HSEsol predicts that wurtzite CdTe (space group P63mc) (at 2 GPa) has a computed electronic band gap of 1.70 eV. In experiments on CdTe (P63mc), the band gap is 1.47 eV (film, UV-Vis absorption).
PBEsol predicts that MoGe2 (space group Fddd) (on the lattice of TiGe2) has a N(E) within ~0.2 eV of EF of 0.273 states/eV per atom, a directionally averaged bare plasma frequency of 1.567 eV and a ρ0λ averaged over transport directions of 62.92 10⁻¹⁶ Ω m².
r²SCAN+D3(BJ) gives ZrS3 (space group P21/m) (+2% uniaxial strain along [100]) a computed electronic band gap of 1.46 eV. Experiment gives unstrained ZrS3 (ZrSe3 type, P21/m) an optical gap of 2.08 eV (single crystal, indirect exciton gap, E perpendicular to b, optical absorption).
SCAN+rVV10 predicts that Sr2InO3Cl (space group P4/nmm) has a hole effective mass (harmonic mean over directions) of 0.841 m0.
r²SCAN+D3(BJ) gives GeCu2O4 (space group C2/c) a computed Eg^dir of 1.617 eV.
PBEsol predicts that In4AlGaP2As4 (space group Cm) (-1.5% biaxial strain in the (001) plane) (remark: without LO-TO splitting) has a highest-frequency Γ mode without LO–TO splitting of 359 1/cm.
LDA gives LiAgPb2Br6 (space group R3) (remark: doubtful: it includes the strain energy of another functional's geometry) an E_f of -1.11 eV atom⁻¹.
r²SCAN+D3(BJ)-ATM gives Rb4KH5 (space group R-3m) (remark: without LO-TO splitting) a highest-frequency Γ mode without LO–TO splitting of 772 1/cm.